DFT results

Task: estimate the PBE+D3(BJ) result for zinc-blende ZnS (space group F$\bar{4}$3m, No. 216) (-1% uniaxial strain along [111]).
Answer: mean atomic volume 19 Å³ per atom
Experiment gives unstrained ZnS (F-43m) a volume of 19.84 Å³/atom (diffraction).

Task: estimate the GGA-PBEsol result for periclase (magnesia) (at 3 GPa).
Answer: mean atomic volume 9 Å³ per atom
Experiment gives MgO (Fm-3m) at ambient pressure a volume of 9.34 Å³/atom (diffraction).

Q: What does GGA-PBE give for magnesium silicide (space group Fm$\bar{3}$m, No. 225) (+2.4% uniaxial strain along [111])?
A: The mean atomic volume is 22 Å³ per atom.
As measured, unstrained Mg2Si (Fm-3m) has a volume of 21.34 Å³/atom (diffraction).

Task: estimate the DFT-LDA result for β-SrCN2 (space group R-3m).
Answer: mean atomic volume 16 Å³ per atom
In the lab, SrCN2 (R-3m) shows a volume of 17.12 Å³/atom (293 K, diffraction).

Q: What does GGA-PBE give for NaCl-type barium sulphide?
A: The mean atomic volume is 34 Å³ per atom.
In experiments on it, the volume is 32.58 Å³/atom (diffraction).

Q: What does GGA-PBEsol give for beryllium sulphate (space group I$\bar{4}$, No. 82) (-2.4% biaxial strain in the (001) plane)?
A: The mean atomic volume is 11 Å³ per atom.
Measurements on unstrained BeSO4 (I-4) find a volume of 11.59 Å³/atom (diffraction).

Q: What does MACE-MPA-0 (machine-learned potential) give for Heusler TiPd2Sn (space group Fm-3m)?
A: The mean atomic volume is 17 Å³ per atom.

Q: What does r²SCAN give for rock-salt yttrium monosulfide (space group Fm$\bar{3}$m, No. 225) (-1% uniaxial strain along [110])?
A: The mean atomic volume is 21 Å³ per atom.
Experiment gives unstrained YS (Fm-3m) a volume of 20.65 Å³/atom (diffraction).

Q: What does PET-OMAD-S (machine-learned potential) give for PdAuSnSb (space group P3m1)?
A: The mean atomic volume is 21 Å³ per atom.

Task: estimate the GGA-PBEsol result for the Mo-W compound MoW$_{2}$ (space group Immm, No. 71).
Answer: mean atomic volume 16 Å³ per atom

Q: What does PET-OMAD-S (machine-learned potential) give for Ti$_{3}$NbH$_{8}$ (titanium niobium hydride) (space group Pm$\bar{3}$m, No. 221)?
A: The mean atomic volume is 7 Å³ per atom.

Q: What does PET-OMat-S (machine-learned potential) give for B2 rhodium aluminide?
A: The mean atomic volume is 14 Å³ per atom.

Task: estimate the WC result for ordered Cd$_{0.25}$Zn$_{0.75}$Se (space group Cm, No. 8).
Answer: mean atomic volume 24 Å³ per atom

Task: estimate the r²SCAN result for rock-salt MgS (space group Fm-3m).
Answer: mean atomic volume 18 Å³ per atom
When it is measured, the volume is 17.61 Å³/atom (diffraction).

Task: estimate the SCAN result for cubic Laves phase lanthanum dialuminide.
Answer: mean atomic volume 22 Å³ per atom

Q: What does LDA+SOC give for Nowotny–Juza MgLiAs?
A: The mean atomic volume is 19 Å³ per atom.